Calculated properties

[PET-MAD-S 1.6 (machine-learned potential)] Mo2Co2NiSi4 (space group P3m1), ε_biax = -3% in the (0001) plane: volume = 13.1 Å³ per atom
[DFT-PBEsol] Sc2O2Se (space group I4/mmm): volume = 14.5 Å³ per atom
[MACE-MPA-0 (machine-learned potential)] β-NiZn (space group Pm-3m), -2.4% uniaxial strain along [001]: volume = 12.1 Å³ per atom [experimental value: unstrained NiZn (Pm-3m): volume = 12.30 Å³/atom (diffraction)]
[PET-OMAD-S (machine-learned potential)] anatase-type SnO2, ε_biax = -1.5% in the (100) plane: volume = 13.4 Å³ per atom [experimental value: unstrained SnO2 (P42/mnm): volume = 11.91 Å³/atom (diffraction)]